Calculated properties

crystal; space group; case; experimental value; method; remark; calculated band gap [eV]
Y2Se2Te (010) surface; Immm; 8.4 Å film; -; PBEsol; -; 1.46
SiO2; -; slab cut parallel to the (10-11) plane, about 14 Å thick, with S for the outermost O; -; HSE06; -; 2.38
Ag2SnSe3 (010) surface; Cmc21; 11.0 Å film; bulk Ag2SnSe3 (phase not stated): band gap = 0.81 eV (293 K, photoelectric measurements); HSE06; -; 1.38
InSbTe2; R3m; (11-20) surface, 8.6 Å film; -; HSE06; -; 0.81
CdGePAs; Cc; -; -; r²SCAN; -; 0.65
Ru2Nb2C3; P-1; -; -; HSE06; -; 0.00
CaCo2Si2; I4/mmm; (100) surface, 7.7 Å film; -; HSEsol; -; 0.00
NbRuP; Pnma; (010) surface, 3.7 Å film; -; PBEsol; -; 0.00
ScRuSi; P-62m; (10-10) surface, 17.8 Å film; bulk ScRuSi (Pnma): band gap = 0 eV (a metal, no gap); HISS+SOC; -; 0.00
Hf2TiSnTe6S2; P2/m; -; -; HSEsol; -; 0.00
Pt2Ni (100) surface; I4/mmm; 5.4 Å film; -; N12; -; 0.00
BaAlSiF; P4/nmm; (101) surface, 11.5 Å film; -; r2SCAN+SOC; doubtful: the gap is so narrow that the bands may be crossed or inverted; 0.06